cubic Nb-Tc-Pd compound Nb4Tc3Pd (space group Im-3m) / r2SCAN+rVV10 / atomic volume: 16.0 Å³ per atom
rhombohedral calcium tin arsenide (CaSn2As2) (space group R-3m) / r2SCAN+rVV10 / atomic volume: 25.9 Å³ per atom
ScHf2N (space group P63/mmc) / r2SCAN / atomic volume: 17.7 Å³ per atom
hexagonal zirconium iridium carbide (Zr5Ir3C) (space group P63/mcm) / r2SCAN / atomic volume: 17.4 Å³ per atom
monoclinic NbMoO6H (space group Pc) / r2SCAN / atomic volume: 12.2 Å³ per atom
rhombohedral rubidium calcium iodide (RbCaI3) (space group R3c) / r2SCAN+rVV10 / atomic volume: 43.8 Å³ per atom
tetragonal magnesium gallium telluride (MgGa2Te4) (space group I-42m) / r2SCAN / atomic volume: 32.4 Å³ per atom
BaHg7Te (space group I4/mmm), no spin / r2SCAN+rVV10 / atomic volume: 30.3 Å³ per atom
monoclinic Ba2SnB2O6 (space group C2/m) / r2SCAN / atomic volume: 14.7 Å³ per atom
tetragonal CuSr2NTe (space group P4/mmm) / r2SCAN+rVV10 / atomic volume: 22.6 Å³ per atom
tetragonal barium magnesium silicide (BaMg2Si2) (space group I4/mmm) / r2SCAN / atomic volume: 23.9 Å³ per atom [lab value: volume = 23.98 Å³/atom (diffraction)]
orthorhombic TcVBC (space group Cmcm) / r2SCAN / atomic volume: 9.5 Å³ per atom
hexagonal LaLiAsH (space group P-6m2) / r2SCAN / atomic volume: 16.8 Å³ per atom
hexagonal sodium lithium phosphide (Na2LiP) (space group P63/mmc) / r2SCAN / atomic volume: 20.0 Å³ per atom
tetragonal Sc-Mg-Zr compound ScMg2Zr2 (space group I4/mmm) / r2SCAN / atomic volume: 23.3 Å³ per atom
RbSnSb (space group P63mc) / r2SCAN+rVV10 / atomic volume: 38.2 Å³ per atom
cubic Zr-Cu-Zn compound ZrCu2Zn (space group Fm-3m) / r2SCAN / atomic volume: 14.6 Å³ per atom [lab value: volume = 14.75 Å³/atom (diffraction)]
hexagonal tantalum vanadium carbide (TaVC2) (space group P63/mmc) / r2SCAN / atomic volume: 10.1 Å³ per atom
Pd2AgH2 (space group I4/mmm) / r2SCAN / atomic volume: 10.4 Å³ per atom
monoclinic AlBrCl4 (space group P2/c) / rev-vdW-DF2 / atomic volume: 25.9 Å³ per atom
monoclinic MoNbO5Cl (space group Cm) / r2SCAN+rVV10 / atomic volume: 14.6 Å³ per atom
tetragonal actinium carbide (AcC2) (space group I4/mmm) / r2SCAN / atomic volume: 19.0 Å³ per atom
tetragonal BaGeSiF (space group P4/nmm) / r2SCAN+rVV10 / atomic volume: 21.4 Å³ per atom
CaTaO3 (space group Cmcm) / r2SCAN+rVV10 / atomic volume: 11.6 Å³ per atom
tetragonal platinum copper silicide (Pt2CuSi) (space group P4/mmm) / r2SCAN / atomic volume: 13.7 Å³ per atom
rhombohedral tungsten(VI) oxide (space group R3c) / r2SCAN / atomic volume: 13.5 Å³ per atom [lab value: WO3 (P21/c): volume = 13.22 Å³/atom (diffraction)]
Ca8SnO6 (space group Cmmm) / r2SCAN / atomic volume: 17.8 Å³ per atom
orthorhombic protactinium manganese boride (PaMnB2) (space group Pnma) / r2SCAN / atomic volume: 11.5 Å³ per atom
monoclinic calcium palladium titanium oxide (Ca2PdTiO6) (space group P21/c) / r2SCAN / atomic volume: 11.2 Å³ per atom
monoclinic SbSO4Cl (space group Cc) / r2SCAN / atomic volume: 17.5 Å³ per atom
I-copper tungsten sulfide / r2SCAN+rVV10 / atomic volume: 21.0 Å³ per atom
monoclinic stannous tungstate (space group P2/c) / HSE06 / atomic volume: 16.2 Å³ per atom [lab value: SnWO4 (Pnna): volume = 13.65 Å³/atom (diffraction)]